Simulation summary

[GGA-PBE] manganous iodide, 2D form (remark: without LO-TO splitting): highest zone-center phonon = 185 cm⁻¹
[PET-OMat-S (machine-learned potential)] indium mononitride, -1.2% biaxial strain in the (0001) plane (remark: without LO-TO splitting): highest zone-center phonon = 547 cm⁻¹; vs lab value: InN (F-43m): highest zone-centre phonon 457 cm⁻¹ (film, Raman scattering)
[MACE-MPA-0 (machine-learned potential)] cubic copper indium oxide CuIn5O8 (space group F-43m) (remark: without LO-TO splitting): highest zone-center phonon = 545 cm⁻¹
[PBEsol+D3] rhombohedral Cd3S3SeZn (space group R3m) (remark: without LO-TO splitting): highest zone-center phonon = 322 cm⁻¹
[MEAM (force field)] tetragonal intermetallic MnFeCo6 (space group P4/mmm) (remark: without LO-TO splitting): highest zone-center phonon = 293 cm⁻¹
[GGA-PBE] trigonal AsGaInP (space group P3m1), -3% uniaxial strain along [0001], other dimensions held (remark: without LO-TO splitting): highest zone-center phonon = 343 cm⁻¹
[PET-MAD-S 1.6 (machine-learned potential)] fluorite-type CoSi2 (space group Fm-3m), -3% uniaxial strain along [111] (remark: without LO-TO splitting): highest zone-center phonon = 333 cm⁻¹
[r²SCAN] tetragonal AsIn2P (space group P-4m2) (remark: without LO-TO splitting): highest zone-center phonon = 297 cm⁻¹
[GFN1-xTB (tight binding)] SnSi3 (space group P3m1) (remark: without LO-TO splitting): highest zone-center phonon = 446 cm⁻¹
[GGA-PBE] carbon, 2D form, -1.2% biaxial strain in its plane (remark: without LO-TO splitting): highest zone-center phonon = 1635 cm⁻¹
[PBEsol+D3(BJ)] hexagonal indium monophosphide (space group P6_3mc), on the lattice of InAs (remark: without LO-TO splitting): highest zone-center phonon = 295 cm⁻¹; vs lab value: unstrained InP (zinc blende, F-43m): highest zone-centre phonon 305 cm⁻¹ (single crystal, 300 K, Raman scattering)
[DFT-LDA] tetragonal GeO2Sn (space group P4/nmm) (remark: without LO-TO splitting): highest zone-center phonon = 552 cm⁻¹
[GGA-PBE] RbLaZr2O6 (space group P4/mmm) (remark: without LO-TO splitting): highest zone-center phonon = 724 cm⁻¹
[GGA-PBE] cadmium(II) telluride, +1% uniaxial strain along [111], other dimensions held (remark: without LO-TO splitting): highest zone-center phonon = 128 cm⁻¹; vs lab value: unstrained CdTe (F-43m): highest zone-centre phonon 141 cm⁻¹ (Raman scattering)
[PET-OMat-S (machine-learned potential)] indium monoantimonide, +1.5% biaxial strain in the (001) plane (remark: without LO-TO splitting): highest zone-center phonon = 158 cm⁻¹; vs lab value: unstrained InSb (F-43m): highest zone-centre phonon 184.8 cm⁻¹
[DFT-LDA] Si (space group Ia-3), +3% biaxial strain in the (001) plane (remark: without LO-TO splitting): highest zone-center phonon = 439 cm⁻¹; vs lab value: unstrained Si (diamond cubic, Fd-3m): highest zone-centre phonon 520.4 cm⁻¹ (Raman spectroscopy)
[PET-OMAD-S (machine-learned potential)] rock-salt scandium monobismuthide (space group Fm-3m) (remark: without LO-TO splitting): highest zone-center phonon = 194 cm⁻¹
[PBE+rVV10L] trigonal INZn2 (space group P3m1) (remark: without LO-TO splitting): highest zone-center phonon = 574 cm⁻¹
[PET-OMat-S (machine-learned potential)] orthorhombic Br5Cs2IPb2 (space group Cmmm) (remark: without LO-TO splitting): highest zone-center phonon = 144 cm⁻¹
[SevenNet-l3i5+D3(BJ) (machine-learned potential)] HgMg7S6Se2 (space group Cm) (remark: without LO-TO splitting): highest zone-center phonon = 381 cm⁻¹
[GGA-PBEsol] cubic palladium nickel silicide PdNiSi (space group F-43m) (remark: without LO-TO splitting): highest zone-center phonon = 294 cm⁻¹
[GGA-PBE] rutile WO2 (space group P42/mnm) (remark: without LO-TO splitting): highest zone-center phonon = 707 cm⁻¹
[GGA-PBEsol] tetragonal magnesium zinc oxide MgZnO2 (space group I-42d), +0.5% biaxial strain in the (100) plane (remark: without LO-TO splitting): highest zone-center phonon = 544 cm⁻¹
[GGA-PBEsol] orthorhombic thorium osmium boride ThOs2B2 (space group Fddd), +0.5% biaxial strain in the (010) plane (remark: without LO-TO splitting): highest zone-center phonon = 808 cm⁻¹
[r²SCAN] CaAl2Si2 (space group P-3m1) (remark: without LO-TO splitting): highest zone-center phonon = 386 cm⁻¹
[r²SCAN] WMoO6 (space group P4mm) (remark: without LO-TO splitting): highest zone-center phonon = 1031 cm⁻¹
[optB88-vdW] NiAs-type PtSn (space group P63/mmc), -3% uniaxial strain along [11-20] (remark: without LO-TO splitting): highest zone-center phonon = 169 cm⁻¹
[PET-OMat-S (machine-learned potential)] fluorite-type Al2Cu, +1.5% biaxial strain in the (001) plane (remark: without LO-TO splitting): highest zone-center phonon = 290 cm⁻¹
[PBE+D4] tetragonal indium gallium nitride InGaN2 (space group P-4m2), -0.5% biaxial strain in the (001) plane (remark: without LO-TO splitting): highest zone-center phonon = 617 cm⁻¹
[PET-OMat-S (machine-learned potential)] orthorhombic O4SiZr3 (space group Imm2) (remark: without LO-TO splitting): highest zone-center phonon = 488 cm⁻¹
[GGA-PBEsol] tetragonal O2PbSTi (space group P4/mmm), at 7.5 GPa (remark: without LO-TO splitting): highest zone-center phonon = 427 cm⁻¹
[GGA-PBEsol] tetragonal CCu2N2 (space group I4/mmm), -2.25% biaxial strain in the (100) plane (remark: without LO-TO splitting): highest zone-center phonon = 1993 cm⁻¹